Q: What does HSE06 give for a (11-20)-oriented slab of GaSb (roughly 8 Å in thickness, outermost Sb sites occupied by As)?
A: The electron affinity (EA) is 3.63 eV.

Q: What does r2SCAN give for an isolated sheet of ordered NbSe0.5Te1.5?
A: The mean density of states in a window of roughly ±0.4 eV centred on E_F is 0.672 states/eV per atom.

Q: What does PBE+D3(BJ) give for an isolated sheet of ordered In0.5Ga0.5Se (R3m, rhombohedral) (1-layer slab) (remark: doubtful)?
A: The electron affinity (EA) is 4.28 eV.

Task: estimate the MACE-MPA-0 (machine-learned potential) result for the neutral V_S defect in ordered PbS0.4Se0.6 (C2/m, monoclinic) (30-site supercell, all Δμ = 0 relative to the elemental phases).
Answer: E_f 1.87 eV

Q: What does PBEsol give for Al2CS (P3m1) (remark: without LO-TO splitting)?
A: The highest-frequency Γ mode without LO–TO splitting is 729 cm-1.

Task: estimate the SevenNet-0 (machine-learned potential) result for the neutral V_Ge defect in ZnGeNAs (P3m1, trigonal) (36-site supercell, all Δμ = 0 relative to the elemental phases).
Answer: E_f 1.45 eV

Q: What does PBEsol+D3(BJ) give for Ga6As2PSb3 (P31m, trigonal) (remark: doubtful: it includes the strain energy of another functional's geometry)?
A: The enthalpy of formation is -0.10 eV/atom.

Task: estimate the PBEsol result for the N_O defect (3-fold site) in V2MgO6 (C2/m, monoclinic) (dopant: N, 5.56%).
Answer: net spin magnetic moment per cell 1 Bohr magnetons and maximum local spin moment 0.522 Bohr magnetons

Q: What does HSE06@PBE give for a (11-20)-oriented surface of ordered Mg0.5Cd0.5S (P3m1, trigonal) (6.1 Å slab)?
A: The electron affinity (EA) is 3.36 eV.

Q: What does r2SCAN give for a (110)-oriented surface of CsCl-type HgLi (Pm-3m, cubic) (9.2 Å slab)?
A: The mean nearest-neighbour (NN) spacing is 2.822 Å, the geometric slab thickness excluding atomic radii is 7.029 Å and the shortest nearest-neighbor distance is 2.798 Å.

Q: What does PBEsol give for the Te_As defect in OsPAs (Pmn21, orthorhombic) (1/8 substitution)?
A: The theoretical maximum gap around the Fermi energy is 0.271 eV and the theoretical electronic gap between occupied and empty levels is 0.000 eV.

Q: What does PBE give for a (11-20)-oriented surface of Al2GaCaAs (P3m1, trigonal) (8.5 Å slab)?
A: The ionization potential is 3.71 eV.

Q: What does PBEsol give for GaInS3 (R3c, rhombohedral)?
A: The conduction-band effective mass is 0.07 m_0.

Task: estimate the r2SCAN result for the neutral V_Te defect (site 1 of 4) in MoW3Se4Te4 (Pm, monoclinic) (24-atom simulation cell).
Answer: theoretical electronic gap between occupied and empty levels 0.000 eV

Q: What does PET-OMat-S+D3(BJ) (machine-learned potential) give for ordered Si1.5Ge1.5N4 (C2, monoclinic)?
A: The K_0 is 224 GPa.

In the lab, the (110) surface of TiO2 (P42/mnm) shows an ionisation energy of 7.67 eV (single crystal, (110) face, UPS work function plus XPS valence-band edge).
Task: estimate the HSE06 result for a (110)-oriented surface of rutile TiO2 (6.4 Å slab).
Answer: ionization potential 8.61 eV